Calculated properties

Measurements on HfGeO4 (I41/a) at ambient pressure find a volume of 10.34 Å³/atom (diffraction). When tetragonal HfGeO$_4$ (I4$_1$/a) (at 10 GPa) is calculated with r2SCAN meta-GGA, the cell volume per atom is 9.9 Å³ per atom. We ran CHGNet 0.3.0 (machine-learned potential) on hexagonal Li$_8$CoO$_6$ (lithium cobalt oxide) (P6$_3$cm) (+1% uniaxial strain along [0001]) and found that its cell volume per atom is 9.7 Å³ per atom. In experiments on SiO2 (P3221), the volume is 12.55 Å³/atom (diffraction). We ran DFT (PBE) on SiO2 (Ima2) and found that its cell volume per atom is 17.8 Å³ per atom. As measured, PbTe (Fm-3m) has a volume of 33.61 Å³/atom (298 K, diffraction). We ran DFT (PBE) on rock-salt PbTe (Fm-3m) and found that its cell volume per atom is 35.2 Å³ per atom. We ran SevenNet-0 (machine-learned potential) on trigonal ordered Sc$_{0.5}$Al$_{0.5}$N (P3m1) and found that its cell volume per atom is 12.5 Å³ per atom. When tetragonal Mn-Co compound MnCo$_3$ (P4/mmm) (+1% biaxial strain in the (001) plane) is calculated with DFT (PBE), the cell volume per atom is 11.6 Å³ per atom. We ran Stillinger-Weber (force field) on trigonal ordered Cd$_{0.5}$Zn$_{0.5}$S$_{0.5}$Se$_{0.5}$ (P3m1) (at 6 GPa) and found that its cell volume per atom is 21.8 Å³ per atom. We ran rev-vdW-DF2 on trigonal Re2SeTe3 (P3m1, no. 156) and found that its cell volume per atom is 24.4 Å³ per atom.